Simulation summary

HfN (space group P6₃/mmc) / rev-vdW-DF2 / density of states within about 0.2 eV of the Fermi level 0.331 states/eV per atom / mean Fermi velocity 5.980 10⁵ m/s
Ti₃Nb₂CN₄ (space group R3m), -1% [0001] uniaxial strain / DFT (PBEsol) / mean transverse strain 0.320 %
Na4LiBr5 (space group I4/mmm) / DFT (PBE) / volume 26.3 Å³/atom
tetragonal SrC2 (space group I4/mmm), -3% uniaxial strain along [110] / PBEsol+D4 / volume 17.8 Å³/atom [expt.: unstrained SrC2 (I4/mmm): volume 19.09 Å³/atom (diffraction)]